{"formula": "Sb2SeTe2", "case": "sheet, two layers, parallel, Se over Sb", "xc": "DFT (LDA)", "calculated energy gap [eV]": 0.36}
{"formula": "CuPt-ordered GaAlAs2", "sg": "R3m", "xc": "DFT-PBEsol", "calculated energy gap [eV]": 0.57}
{"formula": "CdZnSeTe", "sg": "R3m, rhombohedral", "xc": "RPBE", "calculated energy gap [eV]": 0.92}
{"formula": "InS", "case": "2D form, parallel-stacked bilayer, S on top of S", "xc": "PBE+D3(BJ)", "calculated energy gap [eV]": 1.54}
{"formula": "SnSiCS", "case": "2D form, 2L, θ = 180°, Sn atop Sn", "xc": "LAK", "calculated energy gap [eV]": 0.00}
{"formula": "Ga2O3", "sg": "Cmc21, orthorhombic", "xc": "GW (G0W0@PBE)", "calculated energy gap [eV]": 4.69, "measured": "Ga2O3 (C2/m): band gap 4.8 eV"}
{"formula": "BiSbSeTe2", "case": "sheet, two layers, turned 180°, Te over Se", "xc": "DFT-HSE06", "calculated energy gap [eV]": 0.74}
{"formula": "GaSe", "case": "2D form, double layer, 180° relative rotation, Se facing a hollow of the other layer", "xc": "DFT (LDA)", "calculated energy gap [eV]": 1.51}
{"formula": "2H-WSe2", "xc": "HSE06@PBE", "calculated energy gap [eV]": 1.26, "measured": "band gap 1.2 eV (n-type)"}
{"formula": "KNaLi2Te2", "sg": "Pmma, orthorhombic", "case": "superlattice, 1/1 stacking", "xc": "DFT (LDA)", "calculated energy gap [eV]": 1.92}
{"formula": "ordered AlAs0.5P0.5", "sg": "R3m, rhombohedral", "case": "superlattice, 1/1 stacking", "xc": "DFT (LDA)", "calculated energy gap [eV]": 1.27}
{"formula": "PdPtGeSi", "sg": "Pmc21", "case": "1 + 1 superlattice", "xc": "DFT-PBE", "calculated energy gap [eV]": 0.00}
{"formula": "Mg2SnGeO6", "sg": "Cm, monoclinic", "case": "superlattice, 1/1 stacking", "xc": "DFT-r2SCAN", "calculated energy gap [eV]": 0.87}
{"formula": "Nb2Ta2S3Te3Se2", "sg": "P3m1, trigonal", "xc": "PBE+rVV10L", "calculated energy gap [eV]": 0.00}
{"formula": "cubic MgRbF3", "xc": "HSE06@PBE", "calculated energy gap [eV]": 9.18}
{"formula": "PbCl2", "sg": "Fm-3m, cubic", "xc": "GW (G0W0@PBE)", "calculated energy gap [eV]": 4.77, "measured": "PbCl2 (Pnma): band gap 4.86 eV (probably a direct gap, at an unstated temperature, from optical spectra, on microcrystals embedded in NaCl)"}
{"formula": "NbWSeSTe2", "sg": "P3m1", "case": "2 + 2 superlattice", "xc": "PBE+D3(BJ)", "calculated energy gap [eV]": 0.00}
{"formula": "LaTeCl", "sg": "Pnma", "xc": "DFT-HSE06", "calculated energy gap [eV]": 1.59}
{"formula": "WS2", "case": "2D form, 2L, θ = 180°, S atop S", "xc": "r²SCAN+rVV10", "calculated energy gap [eV]": 1.77}
{"formula": "TiAu", "sg": "P-3m1, trigonal", "case": "superlattice, 2/2 stacking", "xc": "DFT (LDA)", "calculated energy gap [eV]": 0.00}
{"formula": "MgZnSi2O6", "sg": "Cm, monoclinic", "case": "superlattice, 1/1 stacking", "xc": "DFT-PBEsol", "calculated energy gap [eV]": 3.07}
{"formula": "InSe", "case": "2D form", "xc": "DFT-HSE06", "calculated energy gap [eV]": 2.44}
{"formula": "Ag3Au3Sn2", "sg": "P-6m2, hexagonal", "xc": "DFT (LDA)", "calculated energy gap [eV]": 0.00}
{"formula": "HfSTe", "case": "2D form, bilayer, parallel stacking, S over Te", "xc": "PBE+D3(BJ)", "calculated energy gap [eV]": 0.00}